First-principles data

At the PET-OMat-S (machine-learned potential) level, L12 PtFe₃ [Pm3̄m, cubic] shows an aggregate compressional wave velocity V_P of 4.006 km s⁻¹, a shear sound speed (polycrystalline) of 1.834 km s⁻¹ and an elastic Debye temperature θ_D of 261.3 K.
At the PET-OMat-S (machine-learned potential) level, P4 Ta3 Ti1 [Pm3̄m, cubic] shows an aggregate compressional wave velocity V_P of 5.413 km s⁻¹, a shear sound speed (polycrystalline) of 2.834 km s⁻¹ and an elastic Debye temperature θ_D of 374.3 K.
At the PET-OMAD-S (machine-learned potential) level, PbSe [Fm-3m] (on the lattice of BaSe) shows an aggregate compressional wave velocity V_P of 2.297 km s⁻¹, a shear sound speed (polycrystalline) of 1.483 km s⁻¹ and an elastic Debye temperature θ_D of 147.7 K. Measurements on unstrained PbSe (NaCl type, Fm-3m) find a longitudinal speed of sound of 3220 m/s and a transverse speed of sound of 1760 m/s. Measurements on unstrained PbSe (rock salt, Fm-3m) find a Debye temperature of 153 K (ceramic, calorimetric, low-temperature heat capacity).
According to PBE, antiperovskite Sc3AlC [Pm-3m] has an aggregate compressional wave velocity V_P of 8.216 km s⁻¹, a shear sound speed (polycrystalline) of 5.157 km s⁻¹ and an elastic Debye temperature θ_D of 640.7 K.
At the MACE-MPA-0 (machine-learned potential) level, ordered Ta₀.₅Nb₀.₅ [Pm3̄m, cubic] shows an aggregate compressional wave velocity V_P of 4.016 km s⁻¹, a shear sound speed (polycrystalline) of 1.272 km s⁻¹ and an elastic Debye temperature θ_D of 163.8 K. Experiment gives Ta0.5Nb0.5 (alloy, Im-3m) a Debye temperature of 261 K.
According to CHGNet 0.3.0 (machine-learned potential), Al1 N1 [Fm3̄m, cubic] has an aggregate compressional wave velocity V_P of 9.899 km s⁻¹, a shear sound speed (polycrystalline) of 5.789 km s⁻¹ and an elastic Debye temperature θ_D of 940.4 K. Measurements on Al1 N1 (P63mc) find a longitudinal speed of sound of 11 km/s, a transverse speed of sound of 6.4 km/s (from the single-crystal elastic constants) and a Debye temperature of 950 K.
At the PET-MAD-S 1.6 (machine-learned potential) level, La1 Pd3 Se4 [Pm3̄n, cubic] shows an aggregate compressional wave velocity V_P of 4.305 km s⁻¹, a shear sound speed (polycrystalline) of 1.990 km s⁻¹ and an elastic Debye temperature θ_D of 238.1 K.
At the SevenNet-l3i5 (machine-learned potential) level, Ga4 Mg1 O8 Zn1 [F4̄3m, cubic] shows an aggregate compressional wave velocity V_P of 6.884 km s⁻¹, a shear sound speed (polycrystalline) of 3.599 km s⁻¹ and an elastic Debye temperature θ_D of 542.4 K.
According to SevenNet-0 (machine-learned potential), C4 Ta3 V1 [Pm3̄m, cubic] has an aggregate compressional wave velocity V_P of 6.372 km s⁻¹, a shear sound speed (polycrystalline) of 3.158 km s⁻¹ and an elastic Debye temperature θ_D of 476.8 K.
According to PET-OMAD-S (machine-learned potential), rock-salt PbTe [Fm3̄m, cubic] has an aggregate compressional wave velocity V_P of 2.808 km s⁻¹, a shear sound speed (polycrystalline) of 1.537 km s⁻¹ and an elastic Debye temperature θ_D of 158.4 K. As measured, PbTe (Fm-3m) has a longitudinal speed of sound of 2910 m/s, or 2.91 km/s (rock-salt, ultrasonic), a transverse speed of sound of 1600 m/s (NaCl type) and a Debye temperature of 176.7 K (rock salt, 0 K, from elastic constants, ultrasonic wave velocity).
At the PBE level, Cl3 Cs1 Cu1 [Pm3̄m, cubic] (remark: doubtful) shows an aggregate compressional wave velocity V_P of 3.751 km s⁻¹, a shear sound speed (polycrystalline) of 2.108 km s⁻¹ and an elastic Debye temperature θ_D of 239.7 K. Experiment gives Cl3 Cs1 Cu1 (hexagonal perovskite, high-temperature phase, P63/mmc) a transverse speed of sound of 440 m/s (434 K, soft c44 mode, long-wavelength limit, just above Jahn-Teller transition, approximate, inelastic neutron scattering).
According to PET-OMat-S (machine-learned potential), CsCl-type VFe has an aggregate compressional wave velocity V_P of 6.132 km s⁻¹, a shear sound speed (polycrystalline) of 2.709 km s⁻¹ and an elastic Debye temperature θ_D of 398.6 K.